DFT results

Crystal, Space group, Case, Method, Remark, Theoretical band gap [eV], lab value
zinc-blende ScN, -, -, GW (G₀W₀@PBE), -, 3.48, ScN (Fm-3m): band gap 0.9 eV
antiperovskite Sr3SnO, Pm-3m, -, PBE+D3(BJ), -, 0.00, -
YAlN2, P3m1, -, DFT-PBEsol, -, 1.66, -
monoclinic In₄GaAlP₆, Pm, +3% uniaxial strain along [100], HSE06@PBE, -, 1.34, -
cubic ZrSiO₄, F4̄3m, -1% biaxial strain in the (110) plane, B3LYP, -, 6.65, "unstrained ZrSiO4 (body-centred tetragonal, I41/amd): band gap 6.5 eV (approximate experimental value)"
Na3OCl, Pm-3m, -, PBE0, -, 4.44, -
monoclinic Na₆SnWO₈, P2, +2.4% biaxial strain in the (001) plane, PBE0@PBE, -, 5.02, -
monoclinic Ga₄P₂AsSb, Cm, -, DFT (r2SCAN), -, 0.65, -
tetragonal HfV₃N₄, P4/mmm, on the lattice of HfTi3N4, rSCAN, doubtful, 0.00, -
tetragonal SrCaSn₂O₆, P4/mmm, -, WC, -, 1.09, -
PtAu, P-6m2, -, PW91, -, 0.00, "Au0.5Pt0.5 (alloy): band gap 0 eV (metallic, no gap)"
CdZnO2, P-4m2, on the lattice of MgZnO2, HSE03, -, 1.38, -
α-ZnP2, P43212, -, HSE06@PBE, -, 2.16, "band gap 2.1 eV (single crystal, indirect gap)"
hexagonal V₂SbTe, P6̄m2, -, hybrid DFT (HSE06), not the ground state, 0.00, -
orthorhombic AgCuIn₂Se₄, Fmm2, -, DFT (r2SCAN), -, 0.00, "AgCuIn2Se4 (alloy, I-42d): band gap 1.09 eV (film, 300 K, optical transmission)"
NbMoSe4, Cm, -1.5% uniaxial strain along [100], r2SCAN+D3(BJ), -, 0.00, -
hexagonal SnMoS₄, P6̄m2, "+1.5% biaxial strain in the (0001) plane, other dimensions held", LDA+SOC, -, 0.00, -
orthorhombic NdOCl, Cmme, -, DFT-PBEsol, -, 0.26, NdOCl (P4/nmm): band gap 4.57 eV (nanostructure)
trigonal H₂CdO₂, P3̄m1, -, DFT (LDA), -, 1.56, "H2CdO2 (P-3m1): band gap 4.45 eV (nanostructure, 40 nm, optical absorption)"
cubic BeF₂, Fm3̄m, -, HSE06@PBE, -, 8.56, -
CdHgSeTe, P3m1, "-3% biaxial strain in the (0001) plane, other dimensions held", PBE+D3(BJ), -, 0.00, -
SnSiO4, Cmmm, -, DFT-PBE, -, 1.90, -
WSnS2Te2, Imm2, +0.5% biaxial strain in the (100) plane, DFT-PBE, -, 0.00, -
hexagonal Ti₂GaB, P6₃/mmc, on the lattice of Ti2GaC, DFT-PBE, -, 0.00, -
trigonal Sr₃HfTi₂O₉, P3̄m1, -, optB86b-vdW, -, 2.31, -
hexagonal ZnSe, P6₃mc, on the lattice of ZnS, DFT (r2SCAN), -, 2.48, "unstrained ZnSe (wurtzite, P63mc): band gap 2.8 eV (0 K, direct)"
Cd2SnGeO6, R3, -, LDA (VWN), -, 0.57, -
monoclinic Pt₂RuNiSi₄, Pm, at 12 GPa, LAK, -, 0.00, -
tetragonal ordered Ga₀.₁₂₅Al₀.₈₇₅As, P4̄m2, +2% biaxial strain in the (001) plane, DFT (r2SCAN), -, 1.58, -
orthorhombic Nb₂Ti₆Si₇Ge, Pmmm, at 4 GPa, rSCAN, -, 0.00, -
MgAl2SiO6, P-6m2, at 3 GPa, DFT (r2SCAN), -, 2.13, -
trigonal InGa₃TeSe₃, P3m1, +1.5% biaxial strain in the (0001) plane, PBE0, -, 1.49, -